LuCoPO in P4/nmm, #129 ((001)-plane biaxial strain: +1.5%) was studied in rMS-RPBEl, where its magnetic moment equals 0.13 Bohr magnetons per atom. YRh2Sn in I4/mmm (+1.5% shear strain between [110] and [001]) was studied in r2SCAN, where its mean distance to the closest neighbouring atom equals 2.852 Å, its smallest first-neighbour distance of tin equals 2.850 Å and its maximum first-shell bond length around tin equals 3.563 Å. Within PET-OMAD-S (machine-learned potential), Si3CGe2 in I-4m2 (-3.6% uniaxial strain along [110]) is found to have an energy relative to the unstrained structure of 7.330 meV atom⁻¹ and a uniaxial stress (tension positive) of -3.672 GPa. Within HISS, Nb₂RuCo in P4/mmm, #123 is found to have a theoretical bandgap of 0.00 eV. Within rVV10, PtO₂ (platinum dioxide) in R3̄m, #166 is found to have a wavenumber of the lowest-lying optical phonon at the Brillouin zone centre (negative if imaginary) of 483.5 cm-1. Within r2SCAN, MoSiN₂ in P3m1, #156 is found to have a volume per atom of 10.4 A^3/atom. Within r2SCAN, SrPbF₆ (strontium hexafluoroplumbate) in Fm3̄m, #225 (fixed SrThF₆ cell) is found to have a static dielectric constant of 5.6. Within r²SCAN+SOC, Co₂NiAl in P4/mmm, #123 (P = 6 GPa) is found to have a magnetic moment of 0.77 Bohr magnetons per atom. When ScSi2 (P6/mmm) is measured, the volume is 15.02 Å³/atom (diffraction). Within MS0, ScSi2 in Cmcm is found to have a volume per atom of 17.0 A^3/atom. Within PBEsol, CsYIn₂Br₅Cl in P1, #1 is found to have a static dielectric constant of 11.3. Within PBEsol, Cs₂SnCl₄I₂ in I4/mmm, #139 is found to have an average electron effective mass of 0.38 m_e. Ba₃SrTaNbO₉ in P3m1, #156 was studied in MACE-MPA-0 (machine-learned potential), where its volume per atom equals 16.2 A^3/atom. In5P3Sb2 in I-4m2 was studied in BEEF-vdW, where its ΔH_f equals -0.13 eV/atom. Au₃Sn₆BiSb₂ in C2/m, #12 ([001] axis strained uniaxially by +0.75%) was studied in r2SCAN, where its volume per atom equals 26.1 A^3/atom. cubic double perovskite Cs₂KInCl₆ was studied in r²SCAN0, where its theoretical E_g^dir equals 6.351 eV. GaCl₂Br in C2/m, #12 (P = 6 GPa) was studied in HSE06+D3 (remark: without LO-TO splitting), where its top zone-centre optical mode equals 459 cm-1.